Computed values

columbite-type CaNb2O6 was studied in r2SCAN0, where its static dielectric constant equals 17.5. In the lab, CaNb2O6 (Pbcn) shows a static permittivity of 22.8 (298 K, component 11, at 5-500 kHz).
CsCl-type CsBr [Pm-3m] was studied in RPBE, where its formation energy equals -1.73 eV/atom. In experiments on it, the formation enthalpy is -405.6 kJ/mol (single crystal, 298.15 K).
Within rVV10, Br5 Pb2 Rb1 [I4/mcm] is found to have a calculated least direct gap of 2.95 eV. Experimentally, Br5 Pb2 Rb1 (I4/mcm) has an optical gap of 3.36 eV (tetragonal (NH4)Pb2Br5 type, powder, 300 K, diffuse reflectance UV-Vis).
Ba4Ge3S9Cl2 [P63] was studied in optB86b-vdW, where its volume equals 27.6 Å³/atom. In the lab, it shows a volume of 27.96 Å³/atom (293 K, diffraction).
spinel-type K2Hg(CN)4 was studied in r2SCAN0, where its bulk modulus equals 17 GPa.
In1 P1 was studied in revPBE, where its static dielectric constant equals 15.2. Measurements on it find a static permittivity of 12.4 (300 K).
Ge1 P4 Rb4 S12 [C2/c] was studied in DFT (LDA), where its lattice constant a equals 11.693 Å, its lattice constant b equals 7.817 Å, its lattice constant c equals 22.989 Å and its cell angle β equals 99.09 degrees.
Cl2 Yb1 [Pbca] was studied in vdW-DF-cx, where its lattice constant a equals 6.571 Å, its lattice constant b equals 12.773 Å and its lattice constant c equals 6.869 Å. In the lab, Cl2 Yb1 (Pbca) shows a = 6.7, b = 13.18, c = 6.96 Å (diffraction, on the paper's own axes).